{"formula": "AlN", "sg": "F-43m", "case": "O substituting for N, 1 in 27", "xc": "PBEsol", "substitutional energy [eV]": -0.9}
{"formula": "alpha-cristobalite SiO2", "sg": "P41212", "case": "neutral He interstitial, 24-atom cell", "xc": "PBE0@PBE", "calculated maximum gap around the Fermi energy [eV]": 8.505, "calculated energy gap between occupied and unoccupied states [eV]": 8.505, "expt.": "SiO2 (P3221): optical gap 8.5 eV (the onset of absorption, not the exciton's peak, at 80 K, by optical absorption, on a single crystal)"}
{"formula": "W₃NbS₈", "sg": "P-6m2", "xc": "PBE+D3(BJ)", "lattice constant a [Å]": 3.188, "c-axis lattice parameter [Å]": 24.08}
{"formula": "(010) GaAlIn₂P₄ surface", "sg": "Cm", "case": "6.1-Å-thick slab", "xc": "r2SCAN", "avg. NN distance r_NN [Å]": 2.392, "film thickness (nucleus to nucleus) [Å]": 4.544, "minimum nearest-neighbour distance [Å]": 2.310}
{"formula": "NiPdCoFe₃", "sg": "Cm", "xc": "SevenNet-l3i5 (machine-learned potential)", "ΔH_f [eV per atom]": -0.1}
{"formula": "(010) TiSiN₂O surface", "sg": "Cc", "case": "8.7-Å-thick slab", "xc": "HSE06", "ionization potential (IP) [eV]": 6.0}
{"formula": "Ge₇Si₅", "sg": "P1", "case": "neutral vacant Ge site (site 7 of 7), Si-rich environment, 24 atoms per supercell", "xc": "vdW-DF", "remark": "doubtful: it includes the strain energy of another functional's geometry", "E_form [eV]": 1.8}
{"formula": "WP", "sg": "P-6m2", "case": "neutral vacant W site, W-rich environment, 36 atoms per supercell", "xc": "optB88-vdW", "remark": "doubtful: it includes the strain energy of another functional's geometry", "E_form [eV]": 0.4}
{"formula": "(100) tetragonal WSi₂ surface", "sg": "I4/mmm", "case": "4.8-Å-thick slab", "xc": "PBE", "electron work function [eV]": 5.0, "expt.": "WSi2 (I4/mmm): work function 4.62 eV"}
{"formula": "HfSiO4", "sg": "I41/amd", "case": "(110) surface, 7.0 Å film", "xc": "r2SCAN", "calculated bandgap [eV]": 4.9, "expt.": "bulk HfSiO4 (amorphous): band gap 6.0 eV"}
{"formula": "(110) MgO surface", "sg": "F-43m", "case": "6.5-Å-thick slab", "xc": "PBE", "calculated bandgap [eV]": 2.8, "expt.": "bulk MgO (magnesia, Fm-3m): band gap 7.8 eV"}
{"formula": "GaAl₃As₂N₂", "sg": "Fmm2", "xc": "PET-OMat-S (machine-learned potential)", "volume [Å^3/atom]": 16}